DFT results

* NaTaI6 (space group C2/m): PBE0 calculated band gap 2.47 eV
* C18H16Cl2N4O2S2 (space group P-1): PBE0 calculated minimum direct band gap 4.415 eV
* cerium disilicide (CeSi2) (space group I41/amd): HISS density of states within about 0.2 eV of the Fermi energy 0.871 states/eV per atom
* FeCo2NiPd (space group P-1), P-1 order with 60% unlike pairs: DFT (PBEsol) ρ_calc 9.776 g/cm³, mean NN distance 2.451 Å, cell parameter a 4.396 Å, length of lattice vector b 5.059 Å, cell length c 5.671 Å
* Ac2CrAlO6 (space group P4/mmm): CHGNet 0.3.0 (machine-learned potential) (remark: not the ground state) G_VRH 71.96 GPa, Hill-averaged Young's modulus 190.2 GPa, elastic stiffness c11 291.4 GPa, elastic stiffness c12 136.5 GPa, elastic stiffness c13 126.7 GPa, elastic stiffness c33 241.4 GPa
* Mg2Hg3SeSTe3 (space group C2221), same cell size and shape as Mg2Cd3SeSTe3: r2SCAN+D4 calculated band gap 0.66 eV
* Bi2Ge3O9 (space group P63/m), (11-20) biaxial strain, ε = -1.2%: r2SCAN+D3(BJ) hole effective mass mh* harmonically averaged over directions 1.356 mₑ, strain-induced change in total energy 2.040 meV/atom, average in-plane stress (σxx + σyy)/2 (tensile > 0) -1.595 GPa
* Nb6W (space group R-3): GFN1-xTB (tight binding) (remark: without LO-TO splitting) highest Γ-point phonon frequency 192 cm-1
* La2CdPtO6 (space group R-3): evGW@r2SCAN (remark: doubtful: differences from other cells or methods may come from unequal k-meshes, smearings or other settings) calculated minimum direct band gap 4.085 eV
* C7H10O5 (space group P1), at 1 GPa: r2SCAN+D3(BJ) cell parameter a 4.929 Å, length of lattice vector b 5.308 Å, cell length c 7.029 Å, ρ_calc 1.679 g/cm³, mean NN distance 1.116 Å, shortest C–neighbor distance in the first coordination shell 1.089 Å
* Ta5VCo10 (space group Immm): r2SCAN meta-GGA (remark: doubtful: it relaxed to a cell whose proportions differ from the given one's by over 8%) cell volume per atom 13.0 Å3/atom
* Lu2FeGaC (space group P4/mmm): vdW-DF2 formation energy from the elements -0.42 eV per atom
* cesium tin triiodide (CsSnI3) (space group Cmcm): r2SCAN meta-GGA cell volume per atom 45.6 Å3/atom [observed: CsSnI3 (Pnma): volume = 43.59 Å³/atom (300 K, diffraction)]
* Co2CrGaO6 (space group R3), (0001) biaxial strain, ε = +0.8%: HSE03 E_onset (α = 10 μm⁻¹) 2.704 eV, R at 589 nm 31.90 %, refractive index n (λ = 589 nm) 3.596, optical constant k at λ = 589 nm 0.000, refractive index n (λ = 193 nm) 2.382, optical constant k at λ = 193 nm 1.333
* Ga3AlPAs3 (space group P3m1), (10-10) biaxial strain, ε = +2%: GFN1-xTB (tight binding) cell volume per atom 23.6 Å3/atom
* ordered In0.5Ga0.5Sb (space group P4/mmm), uniaxial [110] strain of +1%: r2SCAN meta-GGA density of states within about 0.2 eV of the Fermi energy 0.549 states/eV per atom, mean magnitude of the group velocity on the Fermi surface 8.849 10⁵ m/s
* Nb2W4Mo3 (space group P-3m1): RPA@r2SCAN formation energy from the elements -0.04 eV per atom
* minrecordite (CaZnC2O6): r2SCAN meta-GGA effective mass of electrons 1.01 mₑ
* MgZn3Se3Te (space group Amm2): HSE06 hybrid DFT calculated band gap 2.12 eV
* MnRu3Ge4 (space group R3): BEEF-vdW density of states within about 0.2 eV of the Fermi energy 0.705 states/eV per atom, spin polarisation near the Fermi level 4.00 %, maximum local spin moment 2.576 μB
* HfTiSSe3 (space group Pm): HSE06 hybrid DFT calculated band gap 0.53 eV
* Ni3B2 (space group Immm): r2SCAN+rVV10 density of states within about 0.2 eV of the Fermi energy 0.367 states/eV per atom
* ZnAl2HfN4 (space group I-42m): DFT-LDA ΘD (elastic) 501.5 K
* Ru3Pd3Al5Sn (space group Cmm2): r2SCAN meta-GGA longest Al–X distance (X = first-shell neighbor) 3.214 Å